1. MgCdPd₃Si (R3m, No. 160), [11̄00] axis strained by +1.6%, remaining dimensions unchanged: HSE06 D(E) averaged from about 0.2 eV below to about 0.2 eV above E_F 0.155 states/eV per atom, strain energy 2.469 meV per atom, axial stress under uniaxial loading (tensile positive) 3.001 GPa
2. γ-phosphorus(V) nitride, [100] axis strained uniaxially by -2%: r²SCAN cell volume per atom 9 A^3/atom; vs experimental value: unstrained P3N5 (Imm2): volume = 9.25 Å³/atom (diffraction)